Q: What does DFT-PBEsol give for Zn3S2Se in I-4m2, tetragonal ((001)-plane biaxial strain: -1.5%)?
A: The reciprocal of the direction-averaged inverse hole effective mass is 0.310 mₑ, the strain energy is 2.953 meV/atom and the average of the two in-plane principal stresses (tension taken as positive) is -1.371 GPa.

Q: What does GW (G0W0@PBE) give for α-quartz SiO2 in P3221, trigonal?
A: The calculated direct gap E_g,dir is 9.213 eV.
In experiments on SiO2 (P42/mnm), the optical gap is 8.75 eV (single crystal, 290 K, optical absorption threshold).

Task: estimate the PBE+D3(BJ) result for MoVS4 in P-6m2, hexagonal ((0001)-plane biaxial strain: -2.4%).
Answer: V/N 16 Å³/atom

Task: estimate the DFT-PBE result for TiPdSi2 in Pmn21, orthorhombic ((001)-plane biaxial strain: -1.5%).
Answer: V/N 14 Å³/atom

Task: estimate the TPSS result for TaNbN2 in C2, monoclinic (remark: doubtful: it includes the strain energy of another functional's geometry).
Answer: ΔH_f -1.2 eV atom⁻¹

Q: What does PBE+D3 give for InSe in P63/mmc, hexagonal (B4-type starting model)?
A: The elastic constant C44 is 17.83 GPa and the ΔE (vs. P63/mmc phase) is 173.8 meV/atom.

Q: What does DFT (LDA) give for CoAl2 in Cmmm, orthorhombic?
A: The distance from Co to its farthest first-shell neighbor is 3.025 Å.

Q: What does WC give for ZnSnN2 in Pmn21, orthorhombic (remark: doubtful: it includes the strain energy of another functional's geometry)?
A: The configurational energy (Pna21 ordering taken as zero) is 89.34 meV/atom.

Task: estimate the SevenNet-l3i5 (machine-learned potential) result for Sn2ZnO3 in C2/m.
Answer: V/N 18 Å³/atom

Task: estimate the MACE-MPA-0 (machine-learned potential) result for ScGe2TaO8 in I-4, tetragonal.
Answer: frequency of the lowest Γ-point optical mode (negative values denote imaginary frequencies) 131.1 1/cm

Task: estimate the DFT-HSE06 result for In2Ga2N3As in Pm, monoclinic (under uniaxial strain of +1.5% in the [100] direction, other dimensions fixed) (remark: doubtful: the step to a band edge, which was taken from another method's bands, may not hold here).
Answer: calculated E_g 0.0 eV

Q: What does DFT-HSE06 give for AgThCuS3 in Cmcm, orthorhombic?
A: The calculated E_g is 2.6 eV.

Q: What does DFT-PBE give for Sn2HfSiO8 in Cmm2, orthorhombic?
A: The reciprocal of the direction-averaged inverse hole effective mass is 1.646 mₑ.

Task: estimate the MACE-MPA-0 (machine-learned potential) result for CaCeCuO4 in Aem2, orthorhombic ((001)-plane biaxial strain: +1%).
Answer: strain energy 1.330 meV/atom and average of the two in-plane principal stresses (tension taken as positive) 1.629 GPa

Task: estimate the DFT-PBE result for Ti5CN4 in Immm, orthorhombic.
Answer: V/N 10 Å³/atom

Task: estimate the DFT-PBEsol result for tetragonal YNbO4 in I41/a.
Answer: frequency of the lowest Γ-point optical mode (negative values denote imaginary frequencies) 101.0 1/cm, ⟨ε_∞⟩ 4.871, mean long-wavelength refractive index 2.207 and refractive index difference n_e − n_o -0.065

Q: What does DFT-r2SCAN give for YHF in F-43m, cubic (at 8 gigapascals)?
A: The V/N is 12 Å³/atom.

Q: What does DFT (LDA) give for InLiO in P4/mmm, tetragonal?
A: The ΔH_f is -1.4 eV atom⁻¹.

Task: estimate the DFT (LDA) result for MnVS3 in C2/m, monoclinic (remark: doubtful: it includes the strain energy of another functional's geometry).
Answer: ΔH_f -0.6 eV atom⁻¹

Q: What does PBE0@PBE give for Mg3SSe2 in Imm2, orthorhombic?
A: The calculated direct gap E_g,dir is 4.409 eV.

Q: What does DFT-PBE give for antiperovskite Co3SnC in Pm-3m (-1.2% biaxial strain in the (001) plane)?
A: The crystallographic density D_x is 9.135 g/cm3, the average distance from each atom to its closest neighbor is 2.064 Å, the distance from cobalt to the closest atom in its first coordination shell is 1.898 Å, the distance from Co to its farthest first-shell neighbor is 1.939 Å and the lattice strain perpendicular to the (001) planes is 0.935 %.

Q: What does GW (G0W0@PBE) give for SnHfO4 in Cmmm, orthorhombic?
A: The calculated direct gap E_g,dir is 3.953 eV.

Q: What does MS2 give for hexagonal Ni2In in P63/mmc?
A: The density of states within about 0.2 eV of the Fermi energy is 0.684 states/eV per atom.

Task: estimate the DFT-PBEsol result for LaYAl2O6 in I-42m, tetragonal.
Answer: frequency of the lowest Γ-point optical mode (negative values denote imaginary frequencies) -124.0 1/cm